DFT results

With r²SCAN, we obtain for monoclinic SnPbGe7Si (space group Cm) a Sn–neighbour distance averaged over the 4 closest atoms of 2.619 Å and a Pb–neighbour distance averaged over the 4 closest atoms of 2.678 Å.
With HSE, we obtain for monoclinic Ag2ZnSiO4 (space group Pc) (under uniaxial strain of +0.5% in the [001] direction) a lowest zone-center optical phonon frequency (negative if imaginary) of 45.89 cm-1.
Calculations on InPS2Se2 (space group P1) with N12 yield a calculated energy band gap of 2.0 eV.
With HSE, we obtain for rhombohedral SrIrZn2 (space group R3m) (-1.5% biaxial strain parallel to (0001)) a lowest zone-center optical phonon frequency (negative if imaginary) of 68.42 cm-1.
Calculations on Co2AsPO8 (space group P-1) with r2SCAN+D3(BJ) yield an atomic volume of 10 A^3/atom.
Calculations on cubic Sr3InO (space group Pm-3m) (+2% biaxial strain parallel to (001)) with r²SCAN (remark: without LO-TO splitting) yield a maximum zone-center phonon frequency (no LO-TO splitting) of 278 cm-1.
Calculations on Hf3VCN3 (space group I4mm) with GGA-PBEsol (remark: not the ground state) yield a bulk modulus B of 260 GPa.
Calculations on orthorhombic MgGa2PbN4 (space group Pmm2) with PET-MAD-S 1.6 (machine-learned potential) yield an atomic volume of 13 A^3/atom.
Calculations on orthorhombic Rb2PdF3Cl (space group Amm2) (lattice parameters set to K2PdF3Cl values) with HSE yield a calculated minimum direct energy gap of 3.638 eV.
With GGA-PBEsol, we obtain for tetragonal TaRu2Al3 (space group P4mm) a single-crystal elastic constant C33 of 264.4 GPa, a single-crystal elastic constant C44 of 123.5 GPa, an intraband plasma frequency ωp (isotropic average) of 2.871 eV, an ab-plane unscreened plasma frequency of 3.190 eV, a c-axis unscreened plasma energy of 2.091 eV and a mean ρ0 × λ over crystal directions of 22.18 10⁻¹⁶ Ω m².
With r²SCAN, we obtain for tetragonal BeZn3Te4 (space group P-4m2) ((100) plane strained biaxially by +2.4%, remaining dimensions unchanged) a lowest zone-center optical phonon frequency (negative if imaginary) of 51.60 cm-1, a relative permittivity εr (electronic contribution, averaged over directions) of 7.626 and a mean long-wavelength refractive index of 2.761.
With HSE, we obtain for CaRhAl4Si2 (space group P4/mmm) an average DOS within approximately ±0.2 eV of the Fermi level of 0.146 states/eV per atom.
With rVV10, we obtain for rhombohedral GeSb2Te4 (space group R3m) (-1% biaxial strain parallel to (0001)) a lowest zone-center optical phonon frequency (negative if imaginary) of 32.08 cm-1.
With HSE, we obtain for triclinic Na2LiInBr2Cl4 (space group P1) (under uniaxial strain of -1.6% in the [100] direction) a calculated energy band gap of 4.7 eV.
Experimentally, CS2 (Cmce) has a highest zone-centre phonon of 1530 cm⁻¹ (ATR infrared). With HSE06+D3, we obtain for cubic CS2 (space group Pa-3) (remark: without LO-TO splitting) a maximum zone-center phonon frequency (no LO-TO splitting) of 1576 cm-1.
Calculations on monoclinic RbTlS5 (space group Cm) with DD-PBE0 yield a calculated minimum direct energy gap of 3.158 eV.
Calculations on tetragonal MnFe2Al3 (space group P4/mmm) with GGA-PBEsol (remark: without LO-TO splitting) yield a maximum zone-center phonon frequency (no LO-TO splitting) of 354 cm-1.
With HSE12, we obtain for hexagonal ordered Zr2In0.5Al0.5 (space group P-6m2) an average DOS within approximately ±0.2 eV of the Fermi level of 0.698 states/eV per atom, an isotropic shear modulus μ (Hill approximation) of 57.76 GPa, a Hill-averaged Young's modulus of 147.3 GPa, a single-crystal elastic constant C11 of 189.6 GPa, a single-crystal elastic constant C12 of 102.0 GPa and a single-crystal elastic constant C13 of 49.69 GPa.
Calculations on rhombohedral HfZrGeP (space group R3m) with MS-B86bl yield a ΔHf of -0.9 eV per atom.
With rSCAN, we obtain for orthorhombic HfV3N4 (space group Pmm2) (remark: doubtful: it includes the strain energy of another functional's geometry) a ΔHf of -1.4 eV per atom.
With GGA-PBEsol, we obtain for trigonal BaIrSiO6 (space group P312) (under uniaxial strain of -1% in the [11-20] direction) (remark: doubtful) a lowest zone-center optical phonon frequency (negative if imaginary) of 83.00 cm-1.
With TM, we obtain for Co2PdNi3As3 (space group Amm2) an average DOS within approximately ±0.4 eV of the Fermi level of 0.418 states/eV per atom and an alloy formation enthalpy from the P-62m parent compounds CoNiAs and PdNiAs of -5.020 meV atom⁻¹.
With HSE, we obtain for rhombohedral ordered Ba0.8Ca0.2Se (space group R-3m) (+1.12% shear deformation between [0001] and [1-100]) a calculated energy band gap of 2.7 eV.
With HSE, we obtain for cubic ZrRh3B (space group Pm-3m) an atomic volume of 14 A^3/atom.